First-principles data

When Hf2Zr2TiO10 (R3m) is calculated with MS1, the theoretical band gap is 2.61 eV.
We ran MACE-MPA-0 (machine-learned potential) on GaScO3 (R3m) and found that its formation energy is -2.61 eV/atom.
When ordered Mg0.25Cd0.75Se (R3m) is calculated with HSE06 hybrid DFT, the theoretical smallest direct gap is 1.849 eV.
We ran PET-OMAD-S (machine-learned potential) on Tl4CdHgSe4 (P2/m) and found that its formation energy is -0.25 eV/atom.
We ran HSE06 hybrid DFT on MgZn3STe3 (Amm2) (-1% uniaxial strain along [100]) and found that its lattice constant a is 4.231 Å, its lattice constant b is 8.558 Å, its lattice constant c is 12.17 Å, its density is 4.787 g/cm³, its mean distance to the nearest neighbour is 2.555 Å and its shortest distance from Zn to its first shell of neighbours is 2.430 Å.
We ran rVV10 on Sn2H2Cl4 (P21/c) (at 0.5 GPa) and found that its volume is 23.5 Å³/atom.
When Rb4AuI2Cl (P-1) is calculated with r2SCAN meta-GGA (remark: doubtful), the hole mass (harmonic mean over directions) is 3.514 m_e.
We ran SG4 on Ni3AgCuGa3 (Pmm2) (-1.5% biaxial strain in the (100) plane) and found that its density of states within about 0.2 eV of the Fermi level is 0.484 states/eV per atom.
When Ba7Bi3N2 (I4/mmm) is calculated with r2SCAN meta-GGA, the volume is 36.3 Å³/atom.
We ran GFN1-xTB (tight binding) on TiV5C4 (P4/m) and found that its lowest optical phonon at the zone centre (negative if imaginary) is 108.2 cm⁻¹.
When PbCd2ZnSe4 (Cm) is calculated with r2SCAN meta-GGA, the formation energy is -0.66 eV/atom.
We ran r2SCAN+D3(BJ) on AuC6F5 (Cmcm) and found that its median energy of the optical transitions is 5.469 eV.
When C6H16Cu2N2O12 (P-1) (at 0.5 GPa) is calculated with r2SCAN+rVV10, the volume is 8.5 Å³/atom. In experiments on C6H16Cu2N2O12 (P-1) at ambient pressure, the volume is 9.22 Å³/atom (293 K, diffraction).
We ran MACE-MPA-0+D3(BJ) (machine-learned potential) on Sr3HfSnO7 (I4mm) and found that its volume is 14.5 Å³/atom.
When ZnLi2SiTe4 (I-42m) is calculated with TASK, the theoretical smallest direct gap is 2.042 eV.
We ran DFT (PBEsol) on La2YAg (I4/mmm) and found that its formation energy is -0.12 eV/atom.
When NbMoWPt2Si6 (P1) (P1 order with 0% unlike pairs) is calculated with HSEsol (remark: doubtful: it includes the strain energy of another functional's geometry), the energy relative to the Cm order is -3.627 meV/atom.
We ran DFT (PBEsol) on La3Sc3P2As3Sb (Cm) and found that its mean distance from the La site to its 6 nearest neighbours is 2.968 Å.
When CoRh2Se4 (C2/m) (+5.4% shear strain between [001] and [010]) is calculated with DFT (PBEsol), the net magnetic moment is 0.10 μB/atom.
When TiAlO3 (Pnma) (-3% uniaxial strain along [010]) is calculated with SevenNet-0 (machine-learned potential), the energy relative to the unstrained cell is 4.162 meV/atom and the uniaxial stress, positive in tension is -4.983 GPa.
When ordered Ag2In0.5Ga2.5 (Cm) is calculated with PET-OMat-S (machine-learned potential) (remark: without LO-TO splitting), the highest zone-center phonon frequency is 169 cm-1.
When Ga6AlN2As5 (Cm) (-1.2% uniaxial strain along [010]) is calculated with DFT (PBEsol), the volume is 18.7 Å³/atom.
When TaSnSi4CGe5 (R3) is calculated with HSE06 hybrid DFT, the density of states within about 0.4 eV of the Fermi level is 0.296 states/eV per atom.
We ran CHGNet 0.3.0 (machine-learned potential) on MgV2TaO6 (R3) and found that its volume is 11.3 Å³/atom.